Computed values

| Crystal | Symmetry | experimental value | Method | Result |
|---|---|---|---|---|
| RbAu2NbS4 | I222 | - | DFT-HSE06 | calculated energy band gap 1.50 eV |
| cesium dithionate | P63mc | volume = 20.19 Å³/atom (diffraction) | DFT-r2SCAN | average volume per atom 20.4 Å^3/atom |
| LiAgSnS3 | Cc | - | DFT-HSE06 | calculated energy band gap 1.93 eV |
| CaTe3 | Im-3m | - | DFT-PBEsol | average volume per atom 31.8 Å^3/atom |
| hafnium monohydride | P42/mmc | - | DFT-PBEsol | resistivity of a square wire of width 8 nm at 300 K 21.0 micro-ohm cm |
| BiGeI | R-3m | - | rev-vdW-DF2 | density 5.83 g cm⁻³; signed distance to the hull of all other phases (positive above) 160 meV atom⁻¹; N(EF) 0.07 per eV per atom |
| Mg3AsBr3 perovskite | - | - | a fit to the RPA's screening (on r2SCAN's bands) | inverse screening length 1.19 Å⁻¹ |
| YCuPb | P63mc | - | linear response in PBEsol | λe-ph 0.08 |
| NaGeIO6 | P312 | - | DFT-r2SCAN | average volume per atom 12.5 Å^3/atom |
| KMn2SbSe | I4mm | - | DFT-HSE06 | calculated lowest direct bandgap 1.52 eV |
| thallium indium disulfide | R-3m | - | r2SCAN, averaged at 300 K | avg. mh* 0.38 m0 |
| CrB-type nickel monoboride | - | band gap = 0 eV (metallic, no gap) | DFT-r2SCAN | calculated energy band gap 0.00 eV |
| AgSn3SbTe5 | R3m | - | DFT-HSE06 | calculated lowest direct bandgap 0.23 eV |
| Sc3SbN | Pm-3m | - | DFT-r2SCAN | E_form -1.26 eV atom⁻¹ |
| marcasite-type ruthenium ditelluride | Pnnm | - | DFT-r2SCAN | ion-clamped dielectric constant 17.71; lowest optic-mode frequency ω_opt,min 106 cm⁻¹; highest zone-centre phonon wavenumber with the longitudinal-optical (LO) correction 267 cm⁻¹; greatest of the three principal refractive indices 4.41; average Born effective charge of Ru -5.16 e |
| Ba2Y5Mg6 | I4/mmm | - | DFT-PBEsol | E_form -0.07 eV atom⁻¹ |